LiScF4 (I41/a): theory against experiment

### Lattice constant a
| source | value | notes |
|---|---|---|
| experiment | 4.981 Å | powder X-ray diffraction |
| r²SCAN | 4.971 Å | calculated |
| HSE | 4.986 Å | calculated |

### Lattice constant c
| source | value | notes |
|---|---|---|
| experiment | 10.075 Å | powder X-ray diffraction |
| r²SCAN | 10.05 Å | calculated |
| HSE | 10.09 Å | calculated |